{"compound": "ErMnC2", "space_group": "Amm2, #38", "system": "double counting: fixed, kelvin: 600", "method": "PBEsol+DMFT at 600 K with a fixed double counting", "remark": "4f levels left out", "magnetic-ion character at the poorer band edge in DMFT, set to 0 if gapless or if a wide band determines the gap [%]": 0.0}
{"compound": "MnNiGe", "space_group": "P4/nmm, #129", "method": "GGA-PBE", "ρ_calc [g/cm^3]": 7.82, "formation energy ΔEcp relative to the most competing phases [meV per atom]": 28, "cohesive energy (E_coh) [eV/atom]": 4.34, "DOS at the Fermi level [per eV per atom]": 0.29}
{"compound": "LiMgPtSb", "space_group": "F-43m, #216", "method": "GGA-PBE", "volume [Å³/atom]": 17.9}
{"compound": "Mn2Co2Ge", "space_group": "R-3m, #166", "method": "r²SCAN", "enthalpy of formation [eV/atom]": -0.16}
{"compound": "lithium trisulfide (Li2S3)", "space_group": "Cmcm, #63", "method": "r2SCAN+rVV10", "ρ_calc [g/cm^3]": 1.74, "cohesive energy (E_coh) [eV/atom]": 3.29}
{"compound": "lead selenide (PbSe)", "space_group": "P63/mmc, #194", "method": "r2SCAN+rVV10", "volume [Å³/atom]": 29.2, "observed": "PbSe (Fm-3m): volume 28.71 Å³/atom (diffraction)"}
{"compound": "Cs4SrCdSe4", "space_group": "I222, #23", "method": "r2SCAN+rVV10", "computed energy gap [eV]": 2.49}
{"compound": "KTlSe2", "space_group": "I-42d, #122", "method": "r²SCAN", "magnetic moment per atom [μB per atom]": 0.00}
{"compound": "NaVF3", "space_group": "Fddd, #70", "method": "r2SCAN+rVV10", "ρ_calc [g/cm^3]": 3.17, "cohesive energy (E_coh) [eV/atom]": 4.74}
{"compound": "Li3V2O5", "space_group": "P-1", "system": "element: V", "method": "PBEsol+U+V (U and V by linear response)", "maximum local magnetic moment (PBEsol+U+V) [μB]": 1.49}
{"compound": "LaGaAl3", "space_group": "I4mm, #107", "method": "r²SCAN", "shear modulus G [GPa]": 33, "modulus of elasticity [GPa]": 88}
{"compound": "Ca2Cr2O5", "space_group": "Ima2, #46", "method": "r2SCAN+U+rVV10", "ρ_calc [g/cm^3]": 4.02}
{"compound": "SmMgIn (20-21) surface", "space_group": "P-62m, #189", "method": "r²SCAN", "E_surf [J m-2]": 1.11}
{"compound": "Li4CeTl3", "space_group": "Im-3m, #229", "method": "GGA-PBE", "enthalpy of formation [eV/atom]": -0.10}
{"compound": "lithium orthoplumbate (Li4PbO4)", "space_group": "Cmcm, #63", "method": "HSE", "volume [Å³/atom]": 10.8, "observed": "volume 10.99 Å³/atom (diffraction)"}
{"compound": "Rh5Be4Ge", "space_group": "C2/m, #12", "method": "r²SCAN", "volume [Å³/atom]": 11.2}
{"compound": "CoNi3Al2", "space_group": "P-3m1, #164", "method": "r²SCAN", "ρ_calc [g/cm^3]": 7.08, "formation energy ΔEcp relative to the most competing phases [meV per atom]": 57, "cohesive energy (E_coh) [eV/atom]": 4.74, "DOS at the Fermi level [per eV per atom]": 0.46}
{"compound": "Cr2VWO8", "space_group": "Immm, #71", "method": "PBE+U", "enthalpy of formation [eV/atom]": -2.32}
{"compound": "TiVBr4", "space_group": "P2/m, #10", "method": "r2SCAN+U+rVV10", "remark": "the magnetic order is undecided", "maximum magnetic moment on an individual atom [μB]": 2.58, "volume magnetization μ0M [T]": 0.07, "energy by which FM order is favored over the best competing order [meV per magnetic atom]": -22}
{"compound": "Hg3O2Cl2", "space_group": "P21/c, #14", "method": "HSE", "computed Eg^dir [eV]": 1.33}
{"compound": "K7TbTe2", "space_group": "R-3m", "method": "r2SCAN+rVV10", "enthalpy of formation [eV/atom]": -0.64}
{"compound": "RaO2", "space_group": "I4/mmm, #139", "method": "r²SCAN", "ρ_calc [g/cm^3]": 7.89, "formation energy ΔEcp relative to the most competing phases [meV per atom]": -202, "cohesive energy (E_coh) [eV/atom]": 4.35}
{"compound": "antimony telluride (Sb2Te3)", "space_group": "Cmcm, #63", "method": "r2SCAN+D4", "ρ_calc [g/cm^3]": 6.62, "DOS at the Fermi level [per eV per atom]": 0.441, "observed": "Sb2Te3 (R-3m): density 6.5 g/cm³ (300 K)"}
{"compound": "Ni(CN)2", "space_group": "C2/m", "method": "r²SCAN", "ρ_calc [g/cm^3]": 2.42, "formation energy ΔEcp relative to the most competing phases [meV per atom]": 299, "cohesive energy (E_coh) [eV/atom]": 5.60, "observed": "Ni(CN)2 (tetragonal): density 2.393 g/cm³"}
{"compound": "rhodium germanide (RhGe)", "space_group": "P63/mmc, #194", "method": "r²SCAN", "B0 [GPa]": 178}
{"compound": "potassium beryllium phosphate (KBePO4)", "space_group": "Pna21, #33", "method": "GW (G0W0@r2SCAN)", "computed energy gap [eV]": 8.89}
{"compound": "ThV2O6", "space_group": "C2/m", "method": "r²SCAN", "volume [Å³/atom]": 12.2}
{"compound": "fluorite cadmium fluoride", "method": "GGA-PBE", "enthalpy of formation [eV/atom]": -2.17, "observed": "formation enthalpy -700.4 kJ/mol (298 K, fluorine bomb calorimetry)"}
{"compound": "α-LiMgP", "method": "HSE", "computed Eg^dir [eV]": 3.30}
{"compound": "dimanganese nitride (Mn2N)", "space_group": "P4/nmm, #129", "method": "r²SCAN", "magnetic moment per atom [μB per atom]": 0.00}
{"compound": "MgP2", "space_group": "P21/c, #14", "method": "r²SCAN", "magnetic moment per atom [μB per atom]": 0.00}
{"compound": "LiAgO2", "space_group": "F222, #22", "method": "r²SCAN", "ρ_calc [g/cm^3]": 5.52, "cohesive energy (E_coh) [eV/atom]": 3.39}